DFT results

Formula; Space group; Case; observed; Functional; Remark; Result
ZrHfSi2O8; Pm; -; -; DFT (PBEsol); doubtful; average electron effective mass 1.57 mₑ
GeSi2O6; C222; (001) plane strained biaxially by +3%; -; DFT (PBE); -; average electron effective mass 0.53 mₑ
InGaAsSb; R3m; under uniaxial strain of +3% in the [0001] direction; -; DFT-LDA; -; mean transverse normal strain -0.594 %
ScYN2; C2/m; R-3m ordered phase; -; PET-OMat-S (machine-learned potential); -; mean atomic volume 13.1 A^3/atom
Ti2YLuO6; P4/mmm; -; -; PW91; -; calculated band gap 0.00 eV
Ge3Si3N8; Pm; under uniaxial strain of -1% in the [001] direction; -; DFT (PBE); -; "largest N–ligand distance in the first coordination shell 1.863 angstrom; mean transverse normal strain 0.285 %"
GaAs; F-43m; constrained to the GaP lattice; unstrained GaAs (F-43m): static permittivity 12.9 (4 K, infrared optical data); DFT (PBEsol); -; static k value 13.2
MoNb3CN3; Pmm2; -; -; PET-OMat-S (machine-learned potential); -; lowest ω_opt(Γ) (< 0 if imaginary) -138.2 cm⁻¹
AlY2N3; I4/mmm; -; -; PBE0@PBE; -; calculated lowest direct band-gap energy E_dir 2.439 eV
ZnCd2SeTe2; P3m1; (0001) plane strained biaxially by +0.75%; -; HSE06@PBE; -; calculated band gap 1.16 eV
hexagonal Mn3Ga; P63/mmc; -; -; PET-OMat-S (machine-learned potential); not the ground state; ΔEf -0.05 eV per atom
Al3PAsSb; Imm2; -; -; PET-OMAD-S+D3(BJ) (machine-learned potential); -; mean atomic volume 23.2 A^3/atom